| formula | symmetry | system | functional | remark | result | measured |
|---|---|---|---|---|---|---|
| baddeleyite-type NbNO | P2_1/c | under biaxial strain of +1.5% in the (010) plane | HSE06 | - | calculated minimum vertical band gap 3.112 eV; strain energy Es 7.057 meV/atom; average in-plane normal stress (+ tensile, − compressive) 6.982 GPa | NbNO (P21/c): optical gap 2.1 eV (at an unstated temperature, on a film) |
| K2PbHfTe4 | P2/m | - | PBEsol | - | cell volume per atom 34.0 Å³ per atom | - |
| InAl3P2As2 | P-4m2 | -1% uniaxial strain along [110] | r2SCAN | - | strain energy Es 0.565 meV/atom; uniaxial stress (tension positive) -0.778 GPa | - |
| Li2ZnSi | F-43m | - | PBEsol | - | calculated band gap Eg 0.16 eV | - |
| Heusler HfCo2Ga | - | -1% axial strain in the [111] direction | MACE-MPA-0 (machine-learned potential) | without LO-TO splitting | highest optical phonon frequency at Γ 211 cm-1 | - |
| Co2NbSi3 | P-4m2 | - | r2SCAN | - | ρ 5.894 g cm⁻³; ⟨dNN⟩ 2.376 Å; a-axis length 3.849 Å; c lattice constant 5.612 Å; ⟨dNN⟩ (Nb site, 4-fold coordination) 2.399 Å | - |
| RbCd3ZnPAs2 | Pmm2 | - | r2SCAN | - | ΔEf -0.32 eV per atom | - |
| zinc diphosphide (ZnP2) | P6_3/mmc | using the HgP2 cell parameters | LDA | - | lowest optical-branch frequency at the BZ center (negative for an imaginary mode) -48.92 cm-1 | - |
| ZrTi3Mo6Cr2 | R3m | - | r2SCAN | - | cell volume per atom 16.3 Å³ per atom | - |
| MgBe2ZnS4 | P-42m | - | B3PW91 | - | calculated band gap Eg 4.66 eV | - |
| LiSc2AuO2Te2 | P-4m2 | - | MACE-MPA-0 (machine-learned potential) | - | compression modulus 67 GPa | - |
| TiPt2 | Cmcm | - | r2SCAN | without LO-TO splitting | highest optical phonon frequency at Γ 247 cm-1 | - |